Crystal, Space group, Case, observed, Theory, Remark, Result
MgAu2Al, No. 225, -, -, SCAN, -, E_form -0.69 eV/atom
Ta2SiGe, No. 10, -, -, HSE06 hybrid DFT, -, DOS within ~0.2 eV of E_F 0.318 states/eV per atom; Fermi-surface average of v_F 9.476 10⁵ m/s; Hill shear modulus 95.04 GPa; modulus of elasticity (Hill average) 243.5 GPa; Poisson's ratio ν_H in the Hill approximation 0.281; longitudinal sound velocity v_l (polycrystalline) 5.122 km/s
In5P3As2, No. 119, -, "In5P3As2 (alloy, F-43m): band gap = 0.93 eV (film, 4 K, photoluminescence)", LAK, -, theoretical energy band gap 1.12 eV
FrPtO2, Cmcm, -, -, HISS, -, DOS within ~0.4 eV of E_F 0.373 states/eV per atom
Sc2AlN3, Immm, at 2.5 GPa, -, GGA-PBEsol, -, wavenumber of the lowest-lying optical phonon at the Brillouin zone centre (negative if imaginary) 146.1 cm^-1; average lattice thermal conductivity at 300 K 15.25 W/(m·K); average lattice thermal conductivity of the isotopically pure crystal at 300 K 15.26 W/(m·K)
SrTiNiAs2, No. 119, -, -, HSE06 hybrid DFT, doubtful, theoretical energy band gap 0.47 eV
TaW2MoAs4, No. 25, using the TaW2MoP4 cell parameters, -, r2SCAN meta-GGA, -, DOS within ~0.2 eV of E_F 0.437 states/eV per atom
ScSH, No. 187, -, -, PBEsol on HSE06 bands + spin-orbit coupling, -, "directionally averaged electron mobility at 300 K 104.2 cm²/Vs; mobility of electrons within the basal plane at T = 300 K 131.2 cm²/Vs; mobility of electrons parallel to the c axis at T = 300 K 50.34 cm²/Vs; 300 K hole mobility μ_p, avg. over crystal directions 1110 cm²/Vs; basal-plane hole mobility at 300 K 1495 cm²/Vs; μ_h along c at 300 K 339.7 cm²/Vs"
Cs2AuAlH6, No. 8, -, -, HSE06 hybrid DFT, -, E_form -0.25 eV/atom
Sc2TiZn3, No. 65, -, -, HSE06 hybrid DFT, -, theoretical energy band gap 0.00 eV
HfWGeSi3, No. 99, -, -, BEEF-vdW, -, DOS within ~0.2 eV of E_F 0.278 states/eV per atom
bismuthinite (bismuth sulfide), No. 62, +1.5% biaxial strain parallel to (100), -, MACE-MPA-0+D3(BJ) (machine-learned potential), without LO-TO splitting, highest phonon wavenumber at q = 0 (without LO–TO splitting) 297 cm^-1
Y2ZnAl3, No. 194, -, -, r²SCAN+D3(BJ)-ATM+SOC, -, theoretical energy band gap 0.00 eV
La2AuGe, No. 225, -, -, GGA-PBEsol, -, wavenumber of the lowest-lying optical phonon at the Brillouin zone centre (negative if imaginary) 44.42 cm^-1
CsRbK2Br4, No. 10, using the CsRbK2Cl4 cell parameters, -, GGA-PBEsol, -, wavenumber of the lowest-lying optical phonon at the Brillouin zone centre (negative if imaginary) 22.64 cm^-1; one-third of the trace of the high-frequency dielectric tensor 2.839; polarization-averaged long-wavelength refractive index 1.685
Ag5Co, No. 123, -, -, GGA-PBEsol, -, DOS within ~0.4 eV of E_F 0.656 states/eV per atom; Hill shear modulus 40.47 GPa; modulus of elasticity (Hill average) 110.0 GPa; second-order elastic constant C11 202.3 GPa; second-order elastic constant C12 75.48 GPa; second-order elastic constant C13 115.6 GPa
ZrAgAu, No. 107, using the TiAgAu cell parameters, -, r2SCAN meta-GGA, -, average nearest-neighbour interatomic distance 2.794 Å; average of the 10 shortest interatomic distances from the Zr site 2.839 Å
PbCd3Se2S2, No. 5, -, -, GGA-PBEsol, -, one-third of the trace of the high-frequency dielectric tensor 7.221; polarization-averaged long-wavelength refractive index 2.687
HfSi3C4, P-4m2, -, -, GFN1-xTB (tight binding), -, cell volume per atom 12.5 Å3/atom
ZrPtPdZn, Imm2, -, -, GGA-PBEsol, -, E_form -0.77 eV/atom
YCoC2, No. 38, -, -, DFT-LDA, -, DOS within ~0.2 eV of E_F 0.382 states/eV per atom; Fermi-surface average of v_F 2.391 10⁵ m/s
TiSi4C5, No. 44, -, -, PET-OMat-S (machine-learned potential), -, Hill shear modulus 116.2 GPa; modulus of elasticity (Hill average) 290.1 GPa; Poisson's ratio ν_H in the Hill approximation 0.248; longitudinal sound velocity v_l (polycrystalline) 10.25 km/s; aggregate shear-wave velocity V_S 5.929 km/s; Debye temperature from elastic constants 879.3 K
MgMnNi4Au2N2, No. 139, -, -, AM05, not the ground state, theoretical energy band gap 0.00 eV
Cu2SnCl6, No. 146, -, -, r²SCAN+D3(BJ), -, hole effective mass (harmonic mean over directions) 3.612 m_0